First-principles data

PrPd3Te4 in Pm-3n
functional: r²SCAN
remark: 4f moments left out
net magnetization: 0.0 Bohr magnetons per atom

Ba2CeLuO6 in Pm
functional: r²SCAN
net magnetization: 0.0 Bohr magnetons per atom

YPtGe in Cmc21
functional: r²SCAN
net magnetization: 0.0 Bohr magnetons per atom

K2NaNi3O6 in P2/m
functional: r2SCAN+U
net magnetization: 0.0 Bohr magnetons per atom

ilmenite sodium antimonate in R-3
functional: HSE
net magnetization: 0.0 Bohr magnetons per atom

UPTe in I4/mmm
functional: GGA-PBE
net magnetization: 0.0 Bohr magnetons per atom
measured: saturation moment per atom 0.4567 μB (5 K, spontaneous moment from easy-axis magnetisation)

SrSiP2 in I-42d
functional: r2SCAN+rVV10
net magnetization: 0.0 Bohr magnetons per atom

BaCl2·2H2O in C2/c
functional: r²SCAN
net magnetization: 0.0 Bohr magnetons per atom

MgIn2S4 in I-4
functional: GGA-PBE
net magnetization: 0.0 Bohr magnetons per atom

Mn2Ge in F-43m
functional: r²SCAN
net magnetization: 0.1 Bohr magnetons per atom

Fe2TeO5 in P21
functional: r2SCAN+rVV10
net magnetization: 0.0 Bohr magnetons per atom

La2HSe2Cl in Ibam
functional: GGA-PBE
net magnetization: 0.0 Bohr magnetons per atom